DFT results

Y2ScH3Te3 [P-6m2, No. 187]
functional: r2SCAN+rVV10
calculated energy band gap: 1.42 eV

YScSi2O7 [C2, No. 5]
functional: HSE06 hybrid DFT
calculated Eg^dir: 6.78 eV

ordered CsGe0.5Si0.5 [C2/c, No. 15]
functional: r2SCAN meta-GGA
calculated energy band gap: 1.74 eV

Ca2CuO2Cl2 [I4/mmm, No. 139]
functional: r2SCAN+rVV10
largest atomic magnetic moment: 0.50 μB
magnetization: 0.00 T
E(lowest non-FM order) − E(FM): -83 meV per magnetic atom
observed: ordered moment = 0.25 μB (for Cu, neutron diffraction)

UTaO5 [Pma2, No. 28]
functional: r2SCAN+rVV10
density: 8.48 g/cc
E_compound − E_competing phases: 22 meV/atom
cohesive energy (E_coh): 7.41 eV per atom

Na3VO4 [P63mc]
functional: HSE06 hybrid DFT
calculated Eg^dir: 5.77 eV

Ni3In2 [P63/mmc, No. 194]
functional: r2SCAN meta-GGA
cell volume per atom: 15.1 Å³ per atom

K3CoO4 [I-42m, No. 121]
functional: r2SCAN meta-GGA
magnetic moment: 0.00 μB per atom